DFT results

MACE-MPA-0+D3(BJ) (machine-learned potential) gives cubic perovskite barium zirconium oxide (keeping the SrZrO3 lattice) a bulk modulus of 187 GPa.
PET-MAD-S 1.6+D3(BJ) (machine-learned potential) gives wurtzite indium mononitride (No. 186) a bulk modulus of 143 GPa. As measured, it has a bulk modulus of 144 GPa (wurtzite, X-ray diffraction).
GFN1-xTB (tight binding) predicts that Mo3WS8 (No. 44) (remark: doubtful: it relaxed to a cell whose proportions differ from the given one's by over 8%) has a bulk modulus of 56 GPa.
PET-OMAD-S (machine-learned potential) gives α-trisilicon tetranitride (No. 159) a bulk modulus of 218 GPa. Experiment gives it a bulk modulus of 228.5 GPa (powder, 295 K, X-ray diffraction under static compression to 48 GPa).
MACE-MPA-0 (machine-learned potential) predicts that TaRuO4 (P21/c) has a bulk modulus of 250 GPa.
SevenNet-l3i5 (machine-learned potential) gives L12 NbZn3 a bulk modulus of 129 GPa.
SevenNet-0 (machine-learned potential) gives La2MnCoSi2 (No. 115) a bulk modulus of 66 GPa.
PET-OMAD-S (machine-learned potential) gives InAu2Sb3 (P3m1) a bulk modulus of 57 GPa.
PET-OMat-S (machine-learned potential) predicts that Al4AsPSb2 (No. 1) has a bulk modulus of 59 GPa.
GGA-PBEsol gives CdZnS2 (No. 115) (keeping the CdZnSe2 lattice) a bulk modulus of 35 GPa.
PET-OMat-S (machine-learned potential) gives TaWC2 (No. 123) a bulk modulus of 340 GPa.
PET-OMat-S (machine-learned potential) gives TaCoAl2 (No. 139) (remark: not the ground state) a bulk modulus of 139 GPa.
PET-MAD-S 1.6 (machine-learned potential) gives CsHgF3 (No. 221) (keeping the CsPbF3 lattice) a bulk modulus of 22 GPa.
MACE-MPA-0 (machine-learned potential) predicts that Ta2Nb3As5 (No. 12) has a bulk modulus of 136 GPa.
MACE-MPA-0 (machine-learned potential) predicts that NbMoRu6 (No. 187) has a bulk modulus of 289 GPa.
GGA-PBE predicts that zirconium(IV) silicate (No. 65) has a bulk modulus of 231 GPa. As measured, ZrSiO4 (zircon, I41/amd) has a bulk modulus of 227 GPa (single crystal, linear P-V fit, static compression XRD).
MEAM (force field) gives Mn3CoNi8 (P4/mmm) a bulk modulus of 177 GPa.
WC predicts that MgZnO2 (No. 26) has a bulk modulus of 137 GPa.
EAM (force field) predicts that α-Ti3Au has a bulk modulus of 107 GPa.
DFT-LDA gives cubic diamond (carbon) a bulk modulus of 466 GPa. Experimentally, it has a bulk modulus of 443 GPa (diamond).
GGA-PBEsol predicts that body-centered cubic vanadium metal has a bulk modulus of 198 GPa. Measurements on it find a bulk modulus of 158 GPa.
SevenNet-l3i5+D3(BJ) (machine-learned potential) predicts that Ga2PAs (No. 115) (keeping the Al2PAs lattice) has a bulk modulus of 72 GPa.
PET-OMAD-S (machine-learned potential) predicts that WSeO6 (No. 99) has a bulk modulus of 102 GPa.
GGA-PBE predicts that NaAuHg (No. 187) has a bulk modulus of 29 GPa.